Computed values

Within SevenNet-l3i5 (machine-learned potential), Ba4Zr3PbO12 [Im-3m] (-1.6% uniaxial strain along [111]) is found to have a strain energy of 2.412 meV atom⁻¹ and a tension-positive uniaxial stress of -3.098 GPa.

ZrAuCu₄ [F4̄3m] ((111) in-plane biaxial strain of +1.6%) was studied in PBEsol (remark: without LO-TO splitting), where its highest Γ-point phonon frequency equals 326 1/cm.

orthorhombic Sb₂Se₃ (-2% strain applied along the [001] axis) was studied in rVV10 (remark: without LO-TO splitting), where its highest Γ-point phonon frequency equals 204 1/cm. In experiments on unstrained Sb2Se3 (orthorhombic Pbnm, Pnma), the highest zone-centre phonon is 213.3 cm⁻¹ (single crystal, Raman spectroscopy).

Within vdW-DF-C09, LaIrAs [I4₁md] is found to have a density of electronic states g(E) within roughly 0.2 eV on either side of the Fermi level of 0.585 states/eV per atom.

Within r2SCAN, V₂NbC₂ [C2/c] is found to have a mass per unit volume of 6.487 g cm⁻³, a mean nearest-neighbour (NN) spacing of 2.021 angstrom, a length of lattice vector a of 5.228 angstrom, a b-axis lattice constant of 8.790 angstrom, a unit-cell parameter c of 5.222 angstrom and a conventional unit cell angle β of 111.0 deg.

Within PET-OMAD-S (machine-learned potential), MgGePN [I2₁2₁2₁] is found to have an aggregate shear-wave velocity VS of 3.247 km s⁻¹ and a Debye temperature derived from elastic moduli of 428.6 K.

Within PBEsol, LaPtPb₃ [I4mm] is found to have a V/N of 27.9 A^3/atom.

Within rMS-RPBEl, LiHfNO [P6̄m2] is found to have a harmonic average of the effective mass of holes over crystal directions of 1.255 mₑ.

Rb₂Cu₂SSe [Amm2] was studied in r²SCAN+D3(BJ), where its V/N equals 30.4 A^3/atom.

Within r²SCAN+rVV10+SOC, Tl₂SnPbS₃ [Cm] is found to have a V/N of 26.9 A^3/atom.

Within PBEsol, AlBP₂ [R3m] is found to have a computed Eg (direct) of 1.468 eV.

Within EV93, Ga₅N₂P₂As [Imm2] is found to have a computed energy gap of 0.83 eV.

Within r2SCAN, PbFCl-type LaSeF [P4/nmm] is found to have a lowest ω_opt(Γ) (< 0 if imaginary) of 83.83 1/cm, an orientation-averaged phonon thermal conductivity at 300 K of 4.098 W/mK, a lattice thermal conductivity perpendicular to the c axis at 300 K of 4.313 W/mK, a κph ∥ c at 300 K of 3.667 W/mK and an average lattice thermal conductivity of the isotopically pure crystal at 300 K of 4.135 W/mK.

In₂B₂NSb₃ [P3m1] was studied in PET-OMAD-S (machine-learned potential), where its V/N equals 20.5 A^3/atom.

TiSeTe [C2/m] was studied in r²SCAN+rVV10, where its lowest ω_opt(Γ) (< 0 if imaginary) equals 83.35 1/cm.

Within PBEsol on HSE06 bands with spin–orbit coupling, InGaN2 [P-4m2] is found to have a direction-averaged μe at 300 K of 3213 cm²/(V s), a μn (⊥ c, T = 300 K) of 3324 cm²/(V s), a 300 K electron mobility along the crystallographic c-axis of 2989 cm²/(V s), an average electron mobility μe parallel to the strain plane at 300 K of 3157 cm²/(V s), an electron mobility μe normal to the strain plane at 300 K of 3324 cm²/(V s) and a Tr(μh)/3 at T = 300 K of 125.1 cm²/(V s).